HgCd2S2Te (P3m1), (11-20) face, 8.6 Å thick film; PET-MAD-S 1.6 (machine-learned potential); surface energy γ 0.2 J/m²
defect chalcopyrite cadmium selenogallate; r2SCAN; average volume per atom 26 Å³ per atom [expt.: volume = 25.28 Å³/atom (diffraction)]
In4Se3S (P3m1), neutral Se-on-S antisite, 32-atom cell, from the pure elements; PBE+D3(BJ); ΔEf 0.2 eV
ordered NbW0.5Mo0.5S4 (Pmm2), Ta substituting for Nb (site 2 of 2), 1/4 substitution; r2SCAN+rVV10 (remark: doubtful: the cells may differ in a second way, such as a distortion that only some of them made, so their differences needn't come from the stated change); N(E) within ~0.4 eV of EF 0.332 states/eV per atom
Co2PtNiSi4 (Pm), Al substituting for Si (site 1 of 4), 6.25% Al; MS2; N(E) within ~0.4 eV of EF 0.224 states/eV per atom
MgZnSi2O6 (Cm); rigid-ion Morse (force field) (remark: doubtful: it relaxed to a cell whose proportions differ from the given one's by over 8%); average volume per atom 11 Å³ per atom
AlNbTiC (P-3m1); PBEsol; enthalpy of formation -0.7 eV atom⁻¹
CsCl-type ruthenium monosilicide (Pm-3m), (110) face, 10.4 Å thick film; PBE; electron work function 4.9 eV